Calculated properties

Task: estimate the LDA result for Mo2TiTe6 [C2/m] (remark: doubtful: it includes the strain energy of another functional's geometry).
Answer: ΔH_f -0.3 eV/atom

Q: What does rVV10 give for S2Se2SnTi [#6] (at 6 gigapascals)?
A: The lowest optical phonon frequency at Γ (imaginary shown as negative) is 64.31 1/cm.

Q: What does TASK give for N2Pt [#205] (+0.8% equibiaxial strain in (001))?
A: The calculated band gap E_g is 1.4 eV.

Q: What does r²SCAN give for wurtz-stannite Ag2S4SiZn?
A: The maximum distance from S to its first-shell neighbors is 2.587 Å.

Task: estimate the B3PW91 result for AsGa4PSb2 [#25] (uniaxial strain ∥ [010]: +1.5%).
Answer: calculated direct band gap 1.013 eV

Task: estimate the LDA result for Al3Au2Cu [#164].
Answer: cell volume per atom 15 Å³/atom

Q: What does PBEsol give for Ge3N8Si2Zr [#166]?
A: The shear modulus (VRH average) is 151.7 GPa, the polycrystalline Young's modulus (Hill) is 374.1 GPa, the elastic constant C11 is 475.0 GPa, the elastic constant C12 is 133.5 GPa and the elastic constant C13 is 118.0 GPa.

Q: What does r²SCAN give for PRhSe [#198] (at 10 gigapascals)?
A: The cell volume per atom is 16 Å³/atom.

Task: estimate the rev-vdW-DF2 result for S2Zr [#166] (at 1 gigapascals) (remark: without LO-TO splitting).
Answer: maximum zone-center phonon frequency (no LO-TO splitting) 320 1/cm
In the lab, S2Zr (P-3m1) at ambient pressure shows a highest zone-centre phonon of 335 cm⁻¹ (Raman at room temperature).

Q: What does WC give for IrNaSe2 [#166]?
A: The calculated direct band gap is 0.755 eV.

Task: estimate the r²SCAN result for BiLuRb2S4 [#10] (at 4 gigapascals).
Answer: calculated direct band gap 2.728 eV

Q: What does HSE06+D3 give for 3R-S2W (under +6.75% shear between [11-20] and [0001])?
A: The ⟨d_NN⟩ is 2.389 Å, the shortest bond length from W to its first coordination sphere is 2.388 Å and the maximum distance from W to its first-shell neighbors is 2.393 Å.